First-principles data

Formula	Symmetry	System	Method	Remark	Result	experiment
Hf₂TaTiV₄Ge₄	#38	-	LDA	doubtful: it includes the strain energy of another functional's geometry	energy of mixing from HfTiV2Ge2 and HfTaV2Ge2 in the Cmcm structure -8.838 meV/atom	-
GeO2	Pna21	(010) surface, 10.8 Å film	HSEsol	-	theoretical smallest direct gap 4.033 eV	bulk GeO2 (rutile, P42/mnm): band gap = 4.68 eV (10 K, optical absorption)
Sr4In2Ga	R-3m	(10-11) surface, 9.5 Å film	HSEsol	doubtful: it includes the strain energy of another functional's geometry	surface energy 0.69 J/m2	-
Ca₈PtIn₂	#2	Sn_{In}, substituted fraction x = 1/6	r²SCAN+SOC	doubtful: it includes the strain energy of another functional's geometry	substitution energy -0.73 eV	-
CoOsF₆	#148	Cr_{Co}, substituted fraction x = 1/4	r²SCAN	doubtful: two programs disagree under PBEsol	net spin moment of the cell 19 μB; largest spin moment on one atom 2.700 μB	-
Ba2Cu3O5	Cmmm	neutral O vacancy (site 3 of 3), 50-atom cell	r²SCAN	-	density of states within about 0.4 eV of the Fermi level 0.251 states/eV per atom	-
CsAsH	C2/m	(010) surface, 8.5 Å film	r²SCAN	-	ionization potential 2.58 eV	-
Nb₄AlB	#124	(101) surface plane, 3.9 Å thin film	HSE	-	work function 3.87 eV	-
Ga₇N₃Sb₄	#146	-	rMS-RPBEl	-	theoretical band gap 0.00 eV	-
Zr₅Sn₃	#193	Sb_{Sn}, substituted fraction x = 1/12	r²SCAN	-	density of states within about 0.4 eV of the Fermi level 0.603 states/eV per atom	-
TiNbZn4	F-43m	Ag substituting for Zn, 1 in 16	HSE	-	density of states within about 0.4 eV of the Fermi level 0.799 states/eV per atom	-
Cd2ZnS3	Cc	-	evGW0@r²SCAN	-	theoretical band gap 2.58 eV	-
kesterite Cu2ZnSnSe4	I-4	Zr substituting for Sn, 1 in 5	GGA-PBEsol	-	theoretical gap between filled and empty levels 0.000 eV	-
IrSbTe	#198	(001) surface plane, 12.8 Å thin film	N12-SX	-	theoretical band gap 0.84 eV	-
AgSbSe₃	#12	(100) surface plane, 20.4 Å thin film	PET-OMat-S (machine-learned potential)	-	surface energy 0.21 J/m2	-
HfTiInN	#164	(101̄0) surface plane, 8.2 Å thin film	BEEF-vdW	-	density of states within about 0.2 eV of the Fermi level 0.851 states/eV per atom	-
MnFeCo3Ni3	Pmmm	Li substituting for Mn, 1 in 4	r²SCAN	-	substitution energy 1.09 eV	-
strontium hafnate	#63	Ag_{Sr} (4-fold site), substituted fraction x = 1/8	GGA-PBEsol	-	net spin moment of the cell 1 μB; largest spin moment on one atom 0.314 μB	-
Ag₂Te₃Mo₃O₁₆	#5	neutral V_{O} (site 4 of 8), 24-atom supercell	AK13	-	theoretical widest gap near the Fermi level 1.543 eV; theoretical gap between filled and empty levels 1.543 eV	undoped Ag2Te3Mo3O16 (C2): band gap = 2.85 eV
FeCoPt	#107	(110) surface plane, 9.5 Å thin film	LDA	doubtful: it includes the strain energy of another functional's geometry	surface energy 2.69 J/m2	-
Hf₄Zr₂CN₅	#12	-	TM	-	density of states within about 0.4 eV of the Fermi level 0.289 states/eV per atom	-
ordered Ba₀.₅Sr₁.₅Zn	#99	(110) surface plane, 11.1 Å thin film	r²SCAN	-	work function 2.62 eV	-
CsK₂CdF₅	#71	(100) surface plane, 8.7 Å thin film	r²SCAN+SOC	doubtful: it includes the strain energy of another functional's geometry	surface energy 0.33 J/m2	-
Pt3PdSe8	R-3m	sheet, 2 layers	rev-vdW-DF2	-	electron affinity 4.96 eV	-